Computed values

PBEsol gives Si2CGe (P3m1) (+2.4% uniaxial strain along [11-20]) a mean atomic volume of 15.2 Å^3/atom.
LDA predicts that GaP (gallium phosphide) (R-3m) has a mean atomic volume of 19.7 Å^3/atom. Experiment gives GaP (F-43m) a volume of 20.24 Å³/atom (diffraction).
MACE-MPA-0 (machine-learned potential) predicts that Hf2ZrTiO8 (P-42m) has a mean atomic volume of 11.0 Å^3/atom.
PBE+D3(BJ) gives 1T'-TaTe2 (C2/m) a mean atomic volume of 25.2 Å^3/atom. Experimentally, TaTe2 (C2/m) has a volume of 26.32 Å³/atom (diffraction).
PBEsol gives fcc scandium a mean atomic volume of 23.6 Å^3/atom. Measurements on Sc (Fm-3m) find a volume of 23.41 Å³/atom (diffraction).
r2SCAN gives PbHgSe2 (R-3m) a mean atomic volume of 26.5 Å^3/atom.
PBE+D3 gives BiSb3S6 (Cm) a mean atomic volume of 25.0 Å^3/atom.
r2SCAN predicts that Ti2CuAl (Cmmm) (at 2 GPa) has a mean atomic volume of 14.9 Å^3/atom.